Computed values

1. α-NiMoO₄, Pd atom occupying a Ni lattice site (PdNi) (site 2 of 2), substituted fraction x = 1/4: hybrid DFT (HSE06) calculated widest gap in the density of states around EF 2.369 eV, calculated gap between the highest occupied and lowest unoccupied levels 2.369 eV, total spin moment per cell 8 Bohr magnetons, largest single-site spin moment (m_max) 1.744 Bohr magnetons; vs experiment: undoped NiMoO4 (monoclinic alpha-NiMoO4, C2/m): band gap 2.35 eV (powder, UV-Vis absorption)
2. Y₈Si₃Ge₅O₂₈ in P1, triclinic: DFT (PBEsol) incompressibility 146 GPa
3. (110)-oriented TaPt₅ surface in C2/m, monoclinic, thickness t = 14.1 Å: mBEEF WF 5.52 eV
4. (001)-oriented GaVO₄ surface in C2/m, monoclinic, thickness t = 12.4 Å: DFT (PBEsol) EA 4.86 eV
5. Ca₄Zn₂Cd₂As₃P in Pm, monoclinic: DFT (PBEsol) calculated band gap 0.60 eV
6. Rb₃PtH₅ in P4/mbm, tetragonal, neutral Rb vacancy (VRb) (8-fold site), 36-atom simulation cell: DFT (PBEsol) total spin moment per cell 1 Bohr magnetons, largest single-site spin moment (m_max) 0.245 Bohr magnetons
7. BiSeI in Pnma: HSE06@PBE calculated band gap 2.24 eV; vs experiment: optical gap 1.28 eV (optical absorption)
8. (110)-oriented RuIrCuAl surface in P4mm, tetragonal, thickness t = 8.1 Å: DFT (PBEsol) WF 4.92 eV
9. W₅Cr in C2/m, monoclinic: PBEsol+DMFT maximum long-time d-shell magnetic moment in the paramagnetic phase 0.157 Bohr magnetons, max. instantaneous d moment 1.877 Bohr magnetons, quasiparticle mass enhancement 1.070
10. Ba₅Bi₂P in P1̄, triclinic, C atom occupying a P lattice site (CP), substituted fraction x = 1/4: DFT (PBEsol) density of electronic states g(E) within roughly 0.4 eV on either side of the Fermi level 0.574 states/eV per atom
11. CsNaPtAs₂ in C2/c, monoclinic, neutral As vacancy (VAs), 30-atom simulation cell: SOGGA11 (remark: doubtful: the moment doesn't fit the electron count, so bands are partly filled on this k-mesh) total spin moment per cell 0.525 Bohr magnetons, largest single-site spin moment (m_max) 0.080 Bohr magnetons
12. RhPt5 in Cmmm: DFT (PBEsol) V/N 14.8 A^3/atom